1T-VSe₂
functional: HSE06
magnetic moment: 0.40 μB per atom

Si [Ia-3], -1.5% biaxial strain in the (001) plane
functional: PET-MAD-S 1.6 (machine-learned potential)
volume per atom: 18.0 A^3/atom
lab value: unstrained Si (Ia-3): volume 18.26 Å³/atom (diffraction)

NiFeB₂ [Pmc2₁, #26], [001], [010] shear strain component = +1.5%
functional: PBEsol
mean distance to the closest neighbouring atom: 1.950 angstrom
shortest Ni–neighbor distance in the first coordination shell: 2.063 angstrom
first-shell Ni bond distance (max.): 2.150 angstrom

HgMgI₄ [P4̄m2, #115], (001) plane strained biaxially by -0.75%
functional: r²SCAN+D3(BJ)
calculated E_gap: 2.22 eV

zinc-blende CdTe [F-43m]
functional: bond-order (force field)
volume per atom: 34.1 A^3/atom
lab value: volume 34.01 Å³/atom (diffraction)

Y2TaNbO8 [C2], +1.5% uniaxial strain along [010]
functional: r2SCAN
unit-cell edge length a: 7.011 angstrom
lattice parameter b: 11.15 angstrom
unit-cell edge length c: 5.059 angstrom
D_calc: 6.463 g/cm3
mean distance to the closest neighbouring atom: 1.958 angstrom
shortest Ta–neighbor distance in the first coordination shell: 1.870 angstrom

Ga₂InP₃ [P3m1, #156], (0001) plane strained biaxially by +1%
functional: PET-OMAD-S (machine-learned potential)
E_strain: 2.042 meV atom⁻¹
half-trace of the in-plane stress tensor (compression negative): 1.490 GPa

Li2MgTa2O7 [I4/mmm]
functional: PBEsol
remark: doubtful
hole effective mass (harmonic mean over directions): 1.834 m0